Formula; Symmetry; Method; Result; lab value
orthorhombic Ca5P4V; Pmc2_1, #26; DFT-r2SCAN; "largest atomic magnetic moment 1.18 μ_B; net magnetization 0.00 T; magnitude of the spin polarisation P at the Fermi energy 26 %"; -
monoclinic AgPt2S3; C2/m, #12; GW (G0W0@r²SCAN); calculated E_g 0.5 eV; -
trigonal Bi2O6Pt; P321, #150; PET-MAD, harmonic, on a structure that the potential relaxed and DFT didn't; "lowest Γ-point optical phonon frequency from a machine-learned potential (negative if imaginary) 68 1/cm; highest Γ-point phonon frequency without LO-TO splitting (machine-learning potential) 624 1/cm; minimum phonon frequency over cell-doubling q-points with a machine-learned interatomic potential (negative values denote imaginary frequencies) 35 1/cm; MLIP minimum phonon frequency ω_min (negative if imaginary, otherwise 0) 0 1/cm; maximum phonon frequency (machine-learning potential) 625 1/cm; MLIP-predicted mean phonon wavenumber 309 1/cm"; -
rhombohedral CoFe2Mn2(01-18); R-3m, #166; DFT-r2SCAN; work function 4.0 eV; -
β-cristobalite AlO4P; -; DFT-r2SCAN; optical dielectric constant calculated with r2SCAN 1.95; AlO4P (P3221): electronic permittivity = 2.32 (in the basal plane, optical value quoted from Weber's handbook)
cubic B6IrMn22; Fm-3m, #225; DFT-r2SCAN; ΔE_f -0.2 eV/atom; -
tetragonal Sb2Sn2Zn(215); I4_1/amd, #141; r²SCAN+rVV10; surface energy γ 0.6 J/m^2; -
orthorhombic Be3HgO4; Pca2_1, #29; r²SCAN+rVV10; mean atomic volume 9 Å3/atom; -
rhombohedral Co4Pd(01-12); R-3m, #166; r²SCAN+rVV10; surface energy γ 2.3 J/m^2; -
HfB; Cmcm; DFT-r2SCAN; ΔE_f -0.8 eV/atom; HfB (phase not stated): formation enthalpy = -47 kcal/mol (298 K)
orthorhombic Co6Cu2Sb8Ti7; Imm2, #44; DFT-HSE06; calculated E_g 1.0 eV; -
NiIn3O6; P-31m; r²SCAN+U; magnetization M 0.0 μB/atom; -
Nb2V5O10; P-1; DFT-r2SCAN; ΔE_f -2.5 eV/atom; -
monoclinic Cu3Te4Zn(205); Cm, #8; r²SCAN+rVV10; surface energy γ 0.5 J/m^2; -
tetragonal BaC2W; P4/nmm, #129; r²SCAN+rVV10; ΔE_f 0.1 eV/atom; -
tetragonal Fe4Ge6Ni2Y3; I4/mmm, #139; DFT-r2SCAN; "crystal density 7.03 g/cm3; formation energy with respect to competing phases 8 meV atom⁻¹; crystal binding energy relative to isolated atoms 4.79 eV/atom; total DOS at the Fermi energy 0.50 per eV per atom"; -